Computed values

When Ba7AgGa5Se15 (P31c) is calculated with r2SCAN+rVV10, the volume per atom is 29.0 Å3/atom.
When a neutral N vacancy in LiN8Ti7 (Pmmm, No. 47) (N-rich) is calculated with r²SCAN, the E_form is 2.99 eV.
When CoBeGe2P4 (I-4) is calculated with r²SCAN, the maximum local moment m_max is 2.04 Bohr magnetons and the volume magnetization μ_0M is 0.24 T.
When B2La3N3 (P2/m, No. 10) is calculated with HSE, the formation energy from the elements is -1.19 eV atom⁻¹.
We ran DFT-LDA on cubic AlAs (elements: metals) and found that its lowest E_f (antisite pair) is 4.16 eV.
In the lab, Cs3GeSe3 (C2/c) shows a volume of 37.58 Å³/atom (293 K, diffraction). When Cs3GeSe3 (C2/m, No. 12) is calculated with r²SCAN, the volume per atom is 39.5 Å3/atom.
When ordered Hf2In2.5Al0.5(010) (Cmmm, No. 65) is calculated with r2SCAN+rVV10, the surface formation energy is 0.79 J/m^2.
We ran RPBE on NiPdSi2(110) (Pmc2_1, No. 26) (remark: on (110), nearest to Si) and found that its E_a(H2(g) dissociative adsorption, RPBE) is 0.50 eV and its H2 dissociation TS energy (RPBE) is 0.50 eV.
We ran r2SCAN+rVV10 on Te3Zr2 (R-3, No. 148) and found that its shear modulus G is 38 GPa and its elastic modulus is 93 GPa.
When PbZr2O2 (I4/mmm) is calculated with r²SCAN (remark: the magnetic order is undecided), the total magnetic moment per atom is 0.00 μB/atom.
When Cs3LaO8V2 (P-3m1, No. 164) is calculated with r²SCAN, the shear modulus G is 18 GPa and the elastic modulus is 47 GPa.
We ran the study of adsorption in BEEF-vdW (on RPBE's structures) on Fe4MnSi3(100) (Amm2, No. 38) and found that its BEEF-vdW ensemble standard deviation of the COOH adsorption energy is 0.20 eV, its BEEF-vdW error estimate for the adsorption energy of COOH relative to that of HCOO is 0.22 eV and its BEEF-vdW ensemble standard deviation of the HCOO adsorption energy is 0.27 eV.
We ran r2SCAN+rVV10 on IrGa15Si8Te8 (C2) and found that its volume per atom is 25.2 Å3/atom.
When hexagonal BaO3Ti is calculated with r²SCAN, the total magnetic moment per atom is 0.00 μB/atom.
We ran r²SCAN on Al3Hf5N (P6_3/mcm, No. 193) and found that its volume per atom is 17.6 Å3/atom.
We ran r²SCAN on La27Pt17Ge (P1) and found that its volumetric mass density is 9.38 g/cm^3, its energy relative to competing phases is 20 meV/atom, its cohesive energy (E_coh) is 5.63 eV atom⁻¹ and its density of states at the Fermi level is 0.91 per eV per atom.